* PtTa(001) slab (space group Pmma), t_film = 9.9 Å: MVS density of states within about 0.2 eV of the Fermi energy 0.745 states/eV per atom
* Nb2YO6 (space group C2/m): DFT (PBEsol) density of states within about 0.2 eV of the Fermi energy 0.490 states/eV per atom, Voigt–Reuss–Hill shear modulus 49.81 GPa, polycrystalline Young's modulus (Hill) 133.0 GPa, ν_H 0.335, speed of sound (longitudinal, polycrystalline) 6.269 km s⁻¹, polycrystalline transverse sound velocity 3.126 km s⁻¹
* ZnHf2C (space group R-3m): DFT-LDA density of states within about 0.2 eV of the Fermi energy 0.424 states/eV per atom, average electron speed at the Fermi level 4.213 10⁵ m/s
* Ru5TiSi4 (space group P4/mmm): DFT-LDA density of states within about 0.2 eV of the Fermi energy 0.245 states/eV per atom
* RbO8(100) slab (space group C2/m), t_film = 14.0 Å: TM density of states within about 0.2 eV of the Fermi energy 0.395 states/eV per atom
* Pt3CoFe2(001) slab (space group P2/m), t_film = 13.0 Å: r2SCAN meta-GGA density of states within about 0.2 eV of the Fermi energy 0.720 states/eV per atom, spin polarization P close to the Fermi level -59.25 %, maximum local spin moment 3.433 Bohr magnetons
* NiTiZr2(110) slab (space group P4mm), t_film = 8.7 Å: DFT (PBEsol) density of states within about 0.2 eV of the Fermi energy 1.163 states/eV per atom
* AlB2-type CrB2 (space group P6/mmm): r2SCAN meta-GGA density of states within about 0.2 eV of the Fermi energy 0.428 states/eV per atom, average electron speed at the Fermi level 3.500 10⁵ m/s, spin polarization P close to the Fermi level 62.17 %, maximum local spin moment 2.018 Bohr magnetons [measured: ordered moment = 0.5 μB (hexagonal C32 (AlB2-type), single crystal, for Cr, neutron scattering)]
* Zn2BaSb2(100) slab (space group P4/nmm), t_film = 7.6 Å: r2SCAN+SOC density of states within about 0.2 eV of the Fermi energy 0.452 states/eV per atom
* Y3MnAl3Ge2 (space group P-62m), (10-10) surface, 6.0 Å film: r2SCAN meta-GGA (remark: not the ground state) density of states within about 0.2 eV of the Fermi energy 0.450 states/eV per atom, spin polarization P close to the Fermi level -45.09 %, maximum local spin moment 3.514 Bohr magnetons
* Cu2Ru3TaTi4(11-20) slab (space group R3m), t_film = 8.7 Å: optPBE-vdW density of states within about 0.2 eV of the Fermi energy 0.917 states/eV per atom
* NbTi2, (001) surface slab, thickness ~13 Å, Hf replacing the outermost Ti atoms: r2SCAN meta-GGA density of states within about 0.2 eV of the Fermi energy 1.618 states/eV per atom